{"formula": "Li2O3Po", "sg": "P-1", "case": "nonmagnetic calculation", "xc": "r²SCAN", "average volume per atom [Å³/atom]": 12}
{"formula": "N2YZr", "sg": "I41/amd", "xc": "r²SCAN", "average volume per atom [Å³/atom]": 13}
{"formula": "Ba2In2O6Sr", "sg": "I4/mmm", "xc": "r2SCAN+rVV10", "average volume per atom [Å³/atom]": 16}
{"formula": "YBiSe", "sg": "P4/nmm", "xc": "r2SCAN+rVV10", "average volume per atom [Å³/atom]": 27}
{"formula": "AuDyIn", "sg": "P-62m", "xc": "r²SCAN", "average volume per atom [Å³/atom]": 23, "lab value": "volume 22.18 Å³/atom (diffraction)"}
{"formula": "La2PtO2", "sg": "I4/mmm", "xc": "HSE06", "average volume per atom [Å³/atom]": 20}
{"formula": "O21P6SiTh2", "sg": "P21", "xc": "r²SCAN", "average volume per atom [Å³/atom]": 14}
{"formula": "Ge3Lu3Sn2", "sg": "Cmcm", "xc": "r2SCAN+rVV10", "average volume per atom [Å³/atom]": 22}